Calculated properties

When cadmium chloride (R-3m) ((0001)-plane biaxial strain: +2%, cell clamped out of plane) is calculated with HSE06@PBE, the calculated lowest direct bandgap is 4.781 eV. Experiment gives unstrained CdCl2 (R-3m) a band gap of 6.4 eV (single crystal, near-normal-incidence reflectance).

We ran HSE06@PBE on MgNaAs (P4/nmm) (at a pressure of 0.5 GPa) and found that its calculated lowest direct bandgap is 1.807 eV.

When ideal beta-cristobalite germania is calculated with HSE06@PBE, the calculated lowest direct bandgap is 4.652 eV. In the lab, GeO2 (rutile, P42/mnm) shows a band gap of 4.6 eV (single crystal, spectroscopic ellipsometry).

When Ti2CaSrO6 (I-42m) (+4.5% shear, axes [100] and [001]) is calculated with B3LYP, the calculated lowest direct bandgap is 4.168 eV.

We ran DFT (PBE) on hexagonal gallium nitride and found that its calculated lowest direct bandgap is 1.950 eV. In the lab, GaN (P63mc) shows a band gap of 3.39 eV (300 K).

When Ge2Bi2Te5 (Cm) (under biaxial strain of +1.6% in the (001) plane) is calculated with DFT (PBE), the calculated lowest direct bandgap is 0.347 eV.

When Sn4GeSiO8 (P3m1) is calculated with PW91, the calculated lowest direct bandgap is 1.426 eV.

When pyrophanite (MnTiO3) (R-3) (+2% uniaxial strain along [0001]) is calculated with PBE+U, the calculated lowest direct bandgap is 2.457 eV.